Simulation summary

Crystal; Space group; System; Functional; Mean atomic volume [Å³ per atom]; expt.
ScNiAs; #216; -; r²SCAN; 16; -
thortveitite-type magnesium diarsenate; -; -; CHGNet 0.3.0 (machine-learned potential); 12; volume 11.77 Å³/atom (diffraction)
NbSnO4; #65; at p = 6 GPa; vdW-DF2; 13; -
γ-CsPbI3; Pnma; -; PBE; 49; volume 47.46 Å³/atom (295 K, diffraction)